First-principles data

At the PET-OMAD-S (machine-learned potential) level, TiMoN2 (P4/mmm, No. 123) shows an elastic constant C44 of 78.14 GPa, a Poisson's ratio (Hill average) of 0.326, a longitudinal speed of sound in a polycrystal of 7.842 km/s, a transverse speed of sound in a polycrystal of 3.986 km/s and an elastic Debye temperature of 626.5 K.
According to GFN1-xTB (tight binding), ordered Ge0.25Sn0.75 (P-4m2, No. 115) has an elastic constant C44 of 24.69 GPa.
According to SevenNet-l3i5 (machine-learned potential), Ni3SSe2 (P3m1, No. 156) has an elastic constant C44 of 10.08 GPa.
At the PET-OMat-S (machine-learned potential) level, Ti2RuCu (P4mm, No. 99) shows an elastic constant C44 of 78.75 GPa, a Poisson's ratio (Hill average) of 0.323, a longitudinal speed of sound in a polycrystal of 5.611 km/s, a transverse speed of sound in a polycrystal of 2.869 km/s and an elastic Debye temperature of 391.4 K.
According to PET-OMat-S (machine-learned potential), MgCoO2 (P4/mmm, No. 123) has an elastic constant C44 of 2.79 GPa and a Poisson's ratio (Hill average) of 0.332.
At the GFN1-xTB (tight binding) level, ordered InP0.5As0.5 (P3m1, No. 156) shows an elastic constant C44 of 15.02 GPa, a Poisson's ratio (Hill average) of 0.353, a Vickers hardness (empirical estimate) of 2.976 GPa, a longitudinal speed of sound in a polycrystal of 4.116 km/s, a transverse speed of sound in a polycrystal of 1.963 km/s and an elastic Debye temperature of 218.5 K.
At the SevenNet-l3i5 (machine-learned potential) level, CsPbIF2 (P4/mmm, No. 123) shows an elastic constant C44 of 5.14 GPa and a Poisson's ratio (Hill average) of 0.304.
According to PET-MAD-S 1.6 (machine-learned potential), Hf4AlN3 (P63/mmc, No. 194) has an elastic constant C44 of 150.9 GPa.
According to PET-OMat-S (machine-learned potential), LuCoMnO4 (R3m) has an elastic constant C44 of 63.37 GPa.
According to MACE-MPA-0 (machine-learned potential), Ru2NiCu3 (P-3m1) has an elastic constant C44 of 63.05 GPa, a Poisson's ratio (Hill average) of 0.334, a longitudinal speed of sound in a polycrystal of 5.327 km/s, a transverse speed of sound in a polycrystal of 2.659 km/s and an elastic Debye temperature of 381.6 K.
At the MACE-MPA-0 (machine-learned potential) level, In2GaAlO6 (R3) shows an elastic constant C44 of 75.42 GPa, a Poisson's ratio (Hill average) of 0.304, a longitudinal speed of sound in a polycrystal of 6.765 km/s, a transverse speed of sound in a polycrystal of 3.591 km/s and an elastic Debye temperature of 534.6 K.
According to SevenNet-l3i5 (machine-learned potential), Cr3NiBi4 (P-3m1, No. 164) has an elastic constant C44 of 30.94 GPa, a Poisson's ratio (Hill average) of 0.357, a longitudinal speed of sound in a polycrystal of 2.993 km/s, a transverse speed of sound in a polycrystal of 1.411 km/s and an elastic Debye temperature of 166.3 K.
At the EAM (force field) level, FeCo3PdNi3 (P-4m2, No. 115) shows an elastic constant C44 of 96.78 GPa, a Poisson's ratio (Hill average) of 0.337, a longitudinal speed of sound in a polycrystal of 5.103 km/s, a transverse speed of sound in a polycrystal of 2.530 km/s and an elastic Debye temperature of 372.9 K.
At the DFT-PBE level, Mn (Fm-3m, No. 225) (remark: doubtful) shows an elastic constant C44 of 174.2 GPa, a Poisson's ratio (Hill average) of 0.300, a longitudinal speed of sound in a polycrystal of 7.322 km/s, a transverse speed of sound in a polycrystal of 3.915 km/s and an elastic Debye temperature of 590.2 K. Experimentally, Mn (A12, I-43m) has a transverse speed of sound of 3280 m/s. Experimentally, Mn (I-43m) has a Poisson's ratio of 0.24 (polycrystal, derived from measured elastic moduli) and a Debye temperature of 410 K (calorimetric, low-temperature limit). Experimentally, Mn (α, I-43m) has a longitudinal speed of sound of 5560 m/s (293 K).
According to PET-MAD-S 1.6 (machine-learned potential), ordered Sn0.125Si0.875 (I-42m, No. 121) has an elastic constant C44 of 59.72 GPa, a Poisson's ratio (Hill average) of 0.247, a Vickers hardness (empirical estimate) of 7.279 GPa, a longitudinal speed of sound in a polycrystal of 6.906 km/s, a transverse speed of sound in a polycrystal of 4.002 km/s and an elastic Debye temperature of 473.8 K.
At the DFT-PBE level, YHF (F-43m, No. 216) shows an elastic constant C44 of 44.85 GPa, a Poisson's ratio (Hill average) of 0.322, a longitudinal speed of sound in a polycrystal of 5.492 km/s, a transverse speed of sound in a polycrystal of 2.813 km/s and an elastic Debye temperature of 396.0 K.
At the WC level, Ba2TiPbO6 (Fm-3m, No. 225) shows an elastic constant C44 of 83.10 GPa.
According to SevenNet-0 (machine-learned potential), Ti2MoN3 (P-3m1, No. 164) has an elastic constant C44 of 125.8 GPa, a Poisson's ratio (Hill average) of 0.359, a longitudinal speed of sound in a polycrystal of 7.900 km/s, a transverse speed of sound in a polycrystal of 3.709 km/s and an elastic Debye temperature of 581.2 K.
According to PET-OMat-S (machine-learned potential), YCrGe3 (P63/mmc, No. 194) has an elastic constant C44 of 39.45 GPa and a Poisson's ratio (Hill average) of 0.436.
At the SevenNet-l3i5 (machine-learned potential) level, ordered Sn0.2Si0.8C (P3m1, No. 156) shows an elastic constant C44 of 94.97 GPa.
At the PET-MAD-S 1.6 (machine-learned potential) level, Zn2SeTe (P3m1) shows an elastic constant C44 of 21.85 GPa.
According to PET-OMat-S (machine-learned potential), Cd6SSe2Te3 (P3m1, No. 156) has an elastic constant C44 of 12.19 GPa, a Poisson's ratio (Hill average) of 0.341, a longitudinal speed of sound in a polycrystal of 3.313 km/s, a transverse speed of sound in a polycrystal of 1.628 km/s and an elastic Debye temperature of 170.8 K.
At the DFT-PBEsol level, Ba (Im-3m) shows an elastic constant C44 of 11.26 GPa, a Poisson's ratio (Hill average) of 0.219, a longitudinal speed of sound in a polycrystal of 2.135 km/s, a transverse speed of sound in a polycrystal of 1.281 km/s and an elastic Debye temperature of 108.7 K. In experiments on it, the C44 is 9.5 GPa (single crystal), the Poisson's ratio is 0.28 (A2, 298 K), the longitudinal speed of sound is 2080 m/s (bcc, 293 K), the transverse speed of sound is 1160 m/s (W type (bcc)) and the Debye temperature is 110 K (compiled low-temperature limit).
At the PET-OMAD-S (machine-learned potential) level, Sn2ZnS3 (P-3m1, No. 164) shows an elastic constant C44 of 32.37 GPa, a Poisson's ratio (Hill average) of 0.342, a longitudinal speed of sound in a polycrystal of 4.333 km/s, a transverse speed of sound in a polycrystal of 2.123 km/s and an elastic Debye temperature of 258.5 K.
At the PET-OMat-S (machine-learned potential) level, PbSi3Ge4 (P3m1) shows an elastic constant C44 of 28.32 GPa.
At the PET-OMat-S (machine-learned potential) level, BaFe2ZrO6 (P4/mmm) shows an elastic constant C44 of 33.53 GPa, a Poisson's ratio (Hill average) of 0.331, a longitudinal speed of sound in a polycrystal of 6.080 km/s, a transverse speed of sound in a polycrystal of 3.056 km/s and an elastic Debye temperature of 444.7 K.
At the PET-OMat-S (machine-learned potential) level, MnRu2Co (P3m1, No. 156) shows an elastic constant C44 of 130.1 GPa, a Poisson's ratio (Hill average) of 0.259, a longitudinal speed of sound in a polycrystal of 6.480 km/s, a transverse speed of sound in a polycrystal of 3.693 km/s and an elastic Debye temperature of 529.8 K.
At the DFT-PBEsol level, Pb2TiSnO6 (Fm-3m, No. 225) shows an elastic constant C44 of 68.23 GPa.
According to MACE-MPA-0 (machine-learned potential), Ba3Bi2O6 (I4/mmm, No. 139) has an elastic constant C44 of 24.39 GPa, a Poisson's ratio (Hill average) of 0.281, a longitudinal speed of sound in a polycrystal of 4.024 km/s, a transverse speed of sound in a polycrystal of 2.219 km/s and an elastic Debye temperature of 271.4 K.
At the DFT-PBEsol level, gamma′-TaCo3 shows an elastic constant C44 of 191.8 GPa, a Poisson's ratio (Hill average) of 0.268, a longitudinal speed of sound in a polycrystal of 6.079 km/s, a transverse speed of sound in a polycrystal of 3.424 km/s and an elastic Debye temperature of 501.8 K.
At the SevenNet-l3i5 (machine-learned potential) level, BaAg2O2 (P-3m1, No. 164) shows an elastic constant C44 of 21.19 GPa.
According to DFT (r2SCAN), face-centered cubic Ir has an elastic constant C44 of 273.0 GPa, a Poisson's ratio (Hill average) of 0.242, a longitudinal speed of sound in a polycrystal of 5.574 km/s, a transverse speed of sound in a polycrystal of 3.250 km/s and an elastic Debye temperature of 442.3 K. In the lab, Ir (Fm-3m) shows a C44 of 263 GPa (fcc), a Poisson's ratio of 0.26, a longitudinal speed of sound of 5.38 km/s (298 K), a transverse speed of sound of 3050 m/s (fcc) and a Debye temperature of 425 K (fcc, 0 K).